First-principles data

crystal & symmetry & system & expt. & theory & cell volume per atom [Å^3/atom] \\
\hline
CaNiN & P4/mmm & ε_[001] = -1.6%, uniaxial & unstrained CaNiN (P42/mmc): volume = 14.98 Å³/atom (diffraction) & r2SCAN meta-GGA & 15 \\
Ga2Br3I3 & P-6 & at 3 GPa & - & rev-vdW-DF2 & 31 \\